DFT results

Calculations on Cs3KTl2Br6 (space group C2/m, no. 12) with r2SCAN+rVV10 yield an electron density of states mass of 0.62 m_e, an effective density of conduction states at 300 K of 1.2e+19 per cm³, a distance to the next conduction band of 1.07 eV, a hole mass of 3.7 m_e, a hole density of states mass of 5.5 m_e and an effective density of valence states at 300 K of 3.2e+20 per cm³. Calculations on NaGaUCl6 (space group P-31c, no. 163) with r2SCAN+U yield an electron density of states mass of 16 m_e, an effective density of conduction states at 300 K of 1.7e+21 per cm³, a distance to the next conduction band of its spin of 0.00 eV, a distance to the conduction bottom of the other spin of 0.93 eV, a hole mass of 2.5 m_e and a hole density of states mass of 1.8 m_e. With r2SCAN+rVV10, we obtain for RbAgI4 (space group C2/m, no. 12) an electron density of states mass of 1.6 m_e, an effective density of conduction states at 300 K of 5.3e+19 per cm³, a distance to the next conduction band of 1.87 eV, a hole mass of 0.84 m_e, a hole density of states mass of 2.5 m_e and an effective density of valence states at 300 K of 1e+20 per cm³. With r2SCAN+rVV10, we obtain for (C4N2S6F4)(AsF6)2 (space group P-1) an electron density of states mass of 6.8 m_e, an effective density of conduction states at 300 K of 4.4e+20 per cm³, a distance to the next conduction band of 1.50 eV, a hole mass of 9.1 m_e, a hole density of states mass of 9.7 m_e and an effective density of valence states at 300 K of 7.6e+20 per cm³. With r2SCAN+rVV10, we obtain for LiAg2AsBr6 (space group R3, no. 146) an electron density of states mass of 1.8 m_e, an effective density of conduction states at 300 K of 6.1e+19 per cm³, a distance to the next conduction band of 0.23 eV, a hole mass of 1.2 m_e, a hole density of states mass of 3.7 m_e and an effective density of valence states at 300 K of 1.8e+20 per cm³. With r2SCAN+rVV10, we obtain for Rb5NdO4 (space group Pmmn, no. 59) an electron density of states mass of 0.46 m_e, an effective density of conduction states at 300 K of 7.9e+18 per cm³, a distance to the next conduction band of 1.50 eV, a hole mass of 3.7 m_e, a hole density of states mass of 3.5 m_e and an effective density of valence states at 300 K of 1.6e+20 per cm³. Calculations on Tl2NpCl6 (space group P2_1/c, no. 14) with r2SCAN+rVV10 yield an electron density of states mass of 10 m_e, an effective density of conduction states at 300 K of 7.9e+20 per cm³, a distance to the next conduction band of its spin of 0.00 eV, a distance to the conduction bottom of the other spin of 0.46 eV, a hole mass of 19 m_e and a hole density of states mass of 13 m_e. Calculations on Ni4TiGeO8 (space group F-43m, no. 216) with r2SCAN+U yield an electron density of states mass of 0.41 m_e, an effective density of conduction states at 300 K of 6.6e+18 per cm³, a distance to the next conduction band of its spin of 0.12 eV, a hole mass of 2.8 m_e, a hole density of states mass of 9.1 m_e and an effective density of valence states at 300 K of 6.9e+20 per cm³. With r2SCAN, we obtain for HfFeIrAl (space group F-43m, no. 216) an electron density of states mass of 4.2 m_e, an effective density of conduction states at 300 K of 2.1e+20 per cm³, a distance to the next conduction band of 0.00 eV, a hole mass of 0.34 m_e, a hole density of states mass of 0.82 m_e and an effective density of valence states at 300 K of 1.9e+19 per cm³. With r2SCAN+rVV10, we obtain for C10H6Cl4O2P2 (space group P2_1, no. 4) an electron density of states mass of 12 m_e, an effective density of conduction states at 300 K of 1e+21 per cm³, a distance to the next conduction band of 0.00 eV, a hole mass of 6.2 m_e, a hole density of states mass of 8.3 m_e and an effective density of valence states at 300 K of 6e+20 per cm³. With r2SCAN+U, we obtain for MgCrO3 (space group Pnma, no. 62) an electron density of states mass of 5.4 m_e, an effective density of conduction states at 300 K of 3.1e+20 per cm³, a distance to the next conduction band of its spin of 0.00 eV, a distance to the conduction bottom of the other spin of 1.43 eV, a hole mass of 3.3 m_e and a hole density of states mass of 9.3 m_e. Calculations on LiScPdGe (space group F-43m, no. 216) with r2SCAN yield an electron density of states mass of 3.1 m_e, an effective density of conduction states at 300 K of 1.4e+20 per cm³, a distance to the next conduction band of 1.01 eV, a hole mass of 0.35 m_e, a hole density of states mass of 2.0 m_e and an effective density of valence states at 300 K of 7e+19 per cm³. Calculations on LaAlS3 (space group Pna2_1, no. 33) with r2SCAN yield an electron density of states mass of 2.8 m_e, an effective density of conduction states at 300 K of 1.2e+20 per cm³, a distance to the next conduction band of 0.00 eV, a hole mass of 3.3 m_e, a hole density of states mass of 3.8 m_e and an effective density of valence states at 300 K of 1.8e+20 per cm³. Calculations on Cu3VSe2S2 (space group Cmm2, no. 35) with r2SCAN yield an electron density of states mass of 3.6 m_e, an effective density of conduction states at 300 K of 1.7e+20 per cm³, a distance to the next conduction band of 0.08 eV, a hole mass of 0.83 m_e, a hole density of states mass of 1.1 m_e and an effective density of valence states at 300 K of 2.9e+19 per cm³. Calculations on ZnAs2 (space group P4_32_12, no. 96) with r2SCAN yield an electron density of states mass of 2.0 m_e, an effective density of conduction states at 300 K of 7.1e+19 per cm³, a distance to the next conduction band of 0.00 eV, a hole mass of 0.52 m_e, a hole density of states mass of 1.4 m_e and an effective density of valence states at 300 K of 4.2e+19 per cm³. In the lab, ZnAs2 (P21/c) shows a hole mass of 0.89 m_e (analysis of exciton-polariton optical spectra). With r2SCAN, we obtain for PbTiO3 (space group Cc, no. 9) an electron density of states mass of 1.1 m_e, an effective density of conduction states at 300 K of 2.8e+19 per cm³, a distance to the next conduction band of 0.30 eV, a hole mass of 2.4 m_e, a hole density of states mass of 11 m_e and an effective density of valence states at 300 K of 8.7e+20 per cm³.